DFT results

compound & space group & case & theory & result & experiment \\
\hline
2H-GaP & - & - & PBE & lattice constant a 3.882 Å; lattice constant c 6.395 Å; density 4.008 g/cm³; mean distance to the nearest neighbour 2.381 Å; mean distance from Ga to its 4 nearest neighbours 2.384 Å & GaP (P63mc): a = 3.842, c = 6.335 Å (nanostructure, synchrotron X-ray diffraction); GaP (cubic -43m, F-43m): density = 4130 kg/m³ \\
nevskite (BiSe) & - & Pb_Bi (site 3 of 3), doped with 16.7% lead & PBE+D3(BJ) & lattice constant a 4.158 Å; lattice constant c 23.13 Å; mean distance from the doped site to its 6 nearest neighbours 3.074 Å; change in volume per atom -0.852 % & - \\
cubic BaSnO3 & - & Fe_Sn, doped with 14.3% iron & PBEsol & lattice constant a 4.109 Å; mean distance from the doped site to its 6 nearest neighbours 1.980 Å; change in volume per atom -1.902 % & - \\
CsLaNF & R3m & C_N, 1 in every 7 substituted & PBE & lattice constant a 3.872 Å; lattice constant c 21.56 Å; mean distance from the doped site to its 3 nearest neighbours 2.530 Å; change in volume per atom 1.107 % & - \\
fcc Ca & - & - & PBE & lattice constant a 5.527 Å; density 1.576 g/cm³; mean distance to the nearest neighbour 3.909 Å; mean distance from Ca to its 12 nearest neighbours 3.909 Å & a = 5.571 Å (α, fcc, 298 K), density = 1550 kg/m³ (α fcc, 298 K) \\
ScCd3 & P63/mmc & Mn substituting for Sc, 1 in 6 & PBEsol & lattice constant a 6.233 Å; lattice constant c 4.809 Å; mean distance from the doped site to its 12 nearest neighbours 3.014 Å; change in volume per atom -1.329 % & - \\
Al7P2As5 & R3m & Mg substituting for Al (site 1 of 7), 1 in 21 & r2SCAN & lattice constant a 3.983 Å; lattice constant c 68.30 Å; mean distance from the doped site to its 4 nearest neighbours 2.540 Å; change in volume per atom 0.830 % & - \\
ordered CdSe0.5Te0.5 & P-4m2 & As_Se, 1 in every 8 substituted & PBE & lattice constant a 4.530 Å; lattice constant c 6.399 Å; mean distance from the doped site to its 4 nearest neighbours 2.628 Å; change in volume per atom -0.291 % & - \\
CsCl-type ScAl & - & Hf_Sc, 1 in every 16 substituted & PBEsol & lattice constant a 3.343 Å; mean distance from the doped site to its 8 nearest neighbours 2.894 Å; change in volume per atom -0.251 % & - \\
HfZrTiN3 & Imm2 & - & PBEsol & lattice constant a 3.137 Å; lattice constant b 4.437 Å; lattice constant c 9.399 Å; density 9.130 g/cm³; mean distance to the nearest neighbour 2.188 Å; shortest distance between two atoms 2.178 Å & - \\
CoFe & R-3m & - & PBEsol & lattice constant a 2.493 Å; lattice constant c 12.09 Å & - \\
ordered Zr0.5Ti0.5Si2 & Amm2 & Al_Si (site 4 of 4), 1 in every 20 substituted & PBEsol & lattice constant a 3.612 Å; lattice constant b 3.609 Å; lattice constant c 13.99 Å; mean distance from the doped site to its 10 nearest neighbours 2.744 Å; change in volume per atom 0.449 % & - \\
TaWS4 & P-6m2 & Nb_W, 1 in every 4 substituted & rev-vdW-DF2 & lattice constant a 3.269 Å; lattice constant c 12.22 Å; mean distance from the doped site to its 6 nearest neighbours 2.466 Å; change in volume per atom 1.131 % & - \\
K2AlF5 & P4/mmm & Hg_Al, 1 in every 4 substituted & PBEsol & lattice constant a 5.897 Å; lattice constant c 3.918 Å; mean distance from the doped site to its 6 nearest neighbours 2.155 Å; change in volume per atom 5.451 % & - \\
Co & Fm-3m & Ni_Co, doped with 3.7% nickel & PBE & lattice constant a 3.517 Å; mean distance from the doped site to its 12 nearest neighbours 2.493 Å; change in volume per atom 0.205 % & - \\
RuNi & R-3m & Pt_Ni, biaxially strained by -0.8% in the (0001) plane ({111} in cubic notation), 25% replaced by platinum & LDA & lattice constant a 2.549 Å; lattice constant c 12.88 Å; mean distance from the doped site to its 12 nearest neighbours 2.576 Å; change in volume per atom 3.788 % & - \\
NaCuSe & P4/nmm & Co_Cu, 1 in every 8 substituted & PBEsol & lattice constant a 4.011 Å; lattice constant c 6.848 Å; mean distance from the doped site to its 4 nearest neighbours 2.471 Å; change in volume per atom -0.185 % & - \\
ordered Ga0.2Al0.8N & R3m & - & PBEsol & lattice constant a 3.113 Å; lattice constant c 38.12 Å & - \\
Li2AuGe & F-43m & - & r2SCAN & lattice constant a 6.171 Å & a = 6.17 Å (diffraction) \\
rock-salt ZrN & Fm-3m & B_N, 1 in every 27 substituted & PBEsol & lattice constant a 4.562 Å; mean distance from the doped site to its 6 nearest neighbours 2.296 Å; change in volume per atom 0.760 % & - \\
ordered Ge0.25Si0.75O2 & Pmmm & In_Si (site 2 of 3), 1 in every 12 substituted & PBEsol & lattice constant a 2.775 Å; lattice constant b 6.104 Å; lattice constant c 6.062 Å; mean distance from the doped site to its 6 nearest neighbours 2.054 Å; change in volume per atom 3.719 % & - \\
KFe2As2 & I4/mmm & - & PBEsol & lattice constant a 3.680 Å; lattice constant c 13.88 Å & a = 3.842 Å \\
Mg4CdO5 & R-3m & - & PBE & lattice constant a 3.070 Å; lattice constant c 38.16 Å; density 4.632 g/cm³; mean distance to the nearest neighbour 2.157 Å; mean distance from Cd to its 6 nearest neighbours 2.353 Å & - \\
rock-salt TiN & Fm-3m & S_N, 1 in every 16 substituted & PBE & lattice constant a 4.303 Å; mean distance from the doped site to its 6 nearest neighbours 2.342 Å; change in volume per atom 3.828 % & - \\
ordered In0.25Ga0.75Se0.5S0.5 & P3m1 & - & PBE+D3(BJ) & lattice constant a 3.750 Å; lattice constant c 15.82 Å & - \\
SrZrO3 & Imma & - & PBE & lattice constant a 5.865 Å; lattice constant b 8.232 Å; lattice constant c 5.870 Å & - \\
FePt4Co2Ni & P-4m2 & - & PBE & lattice constant a 3.796 Å; lattice constant c 7.538 Å; density 15.48 g/cm³; mean distance to the nearest neighbour 2.609 Å; mean distance from Ni to its 12 nearest neighbours 2.622 Å; mean distance from Co to its 12 nearest neighbours 2.679 Å & - \\
Ba2AgAuBi2 & P-6m2 & Pb_Au, 1 in every 4 substituted & LDA & lattice constant a 4.896 Å; mean distance from the doped site to its 3 nearest neighbours 3.011 Å; change in volume per atom 2.397 % & - \\
ordered InP0.5Sb0.5 & P3m1 & - & PBE & lattice constant a 4.436 Å; lattice constant c 7.325 Å & - \\
ordered W0.25Mo0.75N & P-3m1 & Nb_Mo (site 2 of 2), 1 in every 12 substituted & PBEsol & lattice constant a 2.836 Å; lattice constant c 11.38 Å; mean distance from the doped site to its 6 nearest neighbours 2.208 Å; change in volume per atom 0.438 % & - \\
CuRh2S4 & I4_1/amd & - & PBEsol & lattice constant a 6.870 Å; lattice constant c 9.729 Å & - \\
Na3BiSe4 & I-43m & Sb_Bi, 1 in every 4 substituted & r2SCAN & lattice constant a 7.521 Å; mean distance from the doped site to its 4 nearest neighbours 2.495 Å; change in volume per atom -0.291 % & - \\